compound  space group  case  method  remark  result  observed
hcp Y  P63/mmc  -  PBEsol  -  lowest optical phonon at the zone centre (negative if imaginary) 88.63 cm⁻¹  -
ordered AlIn0.5Ga0.5O3  R3, rhombohedral  constrained to the Sc2InGaO6 lattice  PBEsol  -  mean distance to the nearest neighbour 1.996 Å; mean distance from the Al site to its 6 nearest neighbours 2.043 Å  -
Pb2SrZr3O9  P4/mmm  -  PBE  without LO-TO splitting  highest zone-center phonon 732 cm-1  -
Cu2PbSnTe4  I-4, tetragonal  (100) biaxial strain, ε = +1.6%  PBE+D3  -  calculated band gap 0.00 eV  -
ordered CuIn0.75Ga0.25O2  C2/m, monoclinic  -  PBEsol  -  volume 13.0 Å³/atom  -
Mn6ZnAlC2  P4/mmm  -  MACE-MPA-0 (machine-learned potential)  -  volume 11.4 Å³/atom  -
rock-salt HfN  Fm-3m  -  PET-MAD-S 1.6 (machine-learned potential)  -  volume 11.6 Å³/atom  volume = 11.53 Å³/atom (diffraction)
diamond-cubic Ge  Fd-3m, cubic  -  revTPSS  -  volume 22.2 Å³/atom  volume = 22.63 Å³/atom (298 K, diffraction)
CoNi2Cu  R3m  -  EAM (force field)  -  volume 11.2 Å³/atom  -
WGe2  I4/mmm, tetragonal  ε_[001] = -1.5%, uniaxial  MACE-MPA-0 (machine-learned potential)  -  volume 15.3 Å³/atom  -
BaCo2As2  I4/mmm, tetragonal  at p = 20 GPa  PBEsol  -  density of states within about 0.2 eV of the Fermi level 0.706 states/eV per atom  -
ordered Al0.125In0.125Ga0.75P0.25As0.75  Cm, monoclinic  -  GFN1-xTB (tight binding)  -  volume 23.4 Å³/atom  -
TiSSe  -  sheet  PBEsol  -  work function 5.48 eV  -
ordered In0.25Ga0.75N  P6_3mc, hexagonal  -  GLLB-SC  -  calculated band gap 2.20 eV  In0.25Ga0.75N (alloy, wurtzite, P63mc): band gap = 2.71 eV (film, spectroscopic ellipsometry)
ZrTi4N5  R-3m  +1.6% biaxial strain in the (0001) plane, other dimensions held  LDA  -  mean distance to the nearest neighbour 2.134 Å; shortest distance from Ti to its first shell of neighbours 2.120 Å; longest distance from Ti to its first shell of neighbours 2.128 Å  -
Li2O  Pn-3m, cubic  -  PBEsol  -  lowest optical phonon at the zone centre (negative if imaginary) -86.95 cm⁻¹  -
CSi6  R3m, rhombohedral  -  PBE  -  density of states within about 0.4 eV of the Fermi level 0.080 states/eV per atom  -
ordered Sn0.3Ge0.1Si0.6  R3m, rhombohedral  -  PBE  -  volume 25.5 Å³/atom  -
WHf2ZrS5Se3  Pm, monoclinic  -  rev-vdW-DF2  -  density of states within about 0.4 eV of the Fermi level 0.414 states/eV per atom  -
ordered InTe0.6S0.4  I4/mmm, tetragonal  -  LDA  -  density of states within about 0.2 eV of the Fermi level 0.401 states/eV per atom  -
ordered Mg0.5Zn0.5Sn0.5Si0.5O3  R3, rhombohedral  -  PBE0@PBE  -  calculated smallest direct gap 5.199 eV  -
Ge2SiN4  Imma, orthorhombic  -  PBEsol  -  volume 9.4 Å³/atom  -
ordered Mg2BiBr0.5Cl0.5  P2/m, monoclinic  -  PBE  doubtful: the cells may differ in a second way, such as a distortion that only some of them made, so their differences needn't come from the stated change  formation energy -0.69 eV/atom  -
Fe2Co3Pt3  Fmmm, orthorhombic  constrained to the Fe2Co3Ni3 lattice  PBEsol  -  mean distance to the nearest neighbour 2.459 Å; mean distance from the Pt site to its 12 nearest neighbours 2.465 Å  -